Simulation summary

Q: What does DFT (LDA) give for monoclinic Ti3NiSi4 (space group No. 6) (uniaxial ε_[010] = +1.5%, ε⊥ = 0)?
A: The theoretical bandgap is 0.00 eV.

Q: What does r²SCAN0 give for trigonal ordered Na0.75Li0.25S (space group No. 156) (ε_biax = -1% in the (0001) plane)?
A: The theoretical bandgap is 3.25 eV.

Q: What does HSE06@PBE give for monoclinic BaPI (space group No. 9) (ε_biax = +1.2% in the (100) plane)?
A: The theoretical bandgap is 0.93 eV.

Q: What does LAK give for trigonal RuNi2Al6 (space group No. 164)?
A: The theoretical bandgap is 0.00 eV.

Task: estimate the DFT-PBE result for trigonal RuMo (space group No. 156) (lattice fixed to that of RuNi).
Answer: theoretical bandgap 0.00 eV
Experimentally, unstrained Mo0.5Ru0.5 (alloy) has a band gap of 0 eV (a metal, no gap).

Q: What does DFT-PBEsol give for rhombohedral CuRh2N2Cl2 (space group No. 160) (ε_biax = +2.25% in the (11-20) plane)?
A: The theoretical bandgap is 0.00 eV.

Task: estimate the DFT-PBE result for hexagonal CdTe.
Answer: theoretical bandgap 0.79 eV
Experiment gives CdTe (P63mc) a band gap of 1.47 eV (film, UV-Vis absorption).

Task: estimate the DFT-PBEsol result for tetragonal Mn3NiN (space group No. 115) (ε_biax = -2.4% in the (001) plane).
Answer: theoretical bandgap 0.00 eV

Task: estimate the DFT (LDA) result for wurtzite CdS (ε_biax = +2.4% in the (11-20) plane).
Answer: theoretical bandgap 0.81 eV
Experimentally, unstrained CdS (wurtzite, P63mc) has a band gap of 2.5 eV (bulk).

Q: What does DFT-PBEsol give for cubic LuYCo4 (space group No. 216) (magnetic ordering: ferromagnetic)?
A: The theoretical bandgap is 0.00 eV.

Q: What does GFN1-xTB (tight binding) give for tetragonal ordered Ge0.25Si0.75 (space group No. 115) (ε_biax = -1.5% in the (001) plane) (remark: doubtful: the gap is so narrow that the bands may be crossed or inverted)?
A: The theoretical bandgap is 0.03 eV.

Task: estimate the HSE06@PBE result for orthorhombic ordered W0.5Mo0.5O3 (space group No. 25).
Answer: theoretical bandgap 1.81 eV

Task: estimate the DFT-PBEsol result for AlIn2GaO6 (space group R3).
Answer: theoretical bandgap 1.89 eV

Q: What does vdW-DF-cx give for spinel Sn3N4 (space group Fd-3m) (remark: doubtful: the gap is so narrow that the bands may be crossed or inverted)?
A: The theoretical bandgap is 0.02 eV.
Experiment gives Sn3N4 (Fd-3m) a band gap of 1.55 eV (γ, spinel).

Task: estimate the PW91 result for orthorhombic TaWN2 (space group No. 25).
Answer: theoretical bandgap 0.00 eV

Q: What does HSE06@PBE give for trigonal K2PtC2 (space group No. 164)?
A: The theoretical bandgap is 1.71 eV.

Q: What does DFT-PBEsol give for tetragonal ZrGeO4 (space group No. 119)?
A: The theoretical bandgap is 3.05 eV.

Q: What does DFT-PBE give for orthorhombic NbW2MoSi8 (space group No. 65) (ε_biax = -3% in the (100) plane)?
A: The theoretical bandgap is 0.00 eV.

Task: estimate the LAK result for tetragonal MnPt4 (space group No. 139).
Answer: theoretical bandgap 0.00 eV

Task: estimate the DFT-PBEsol result for 6H-Ba4Ta2O9 (space group No. 176) (ε_biax = +1.2% in the (0001) plane).
Answer: theoretical bandgap 4.13 eV

Q: What does DFT-PBE give for hexagonal TaWS4 (space group No. 187) (ε_biax = +0.5% in the (0001) plane)?
A: The theoretical bandgap is 0.00 eV.

Task: estimate the HSEsol result for GeSiO4 (space group P21) (+1% uniaxial strain along [100]).
Answer: theoretical bandgap 6.42 eV

Q: What does DFT-r2SCAN give for triclinic TiSi2GeO8 (space group No. 2)?
A: The theoretical bandgap is 2.21 eV.

Task: estimate the DFT-PBE result for tetragonal Y3Si6N11 (space group No. 100) (at 3 gigapascals).
Answer: theoretical bandgap 3.08 eV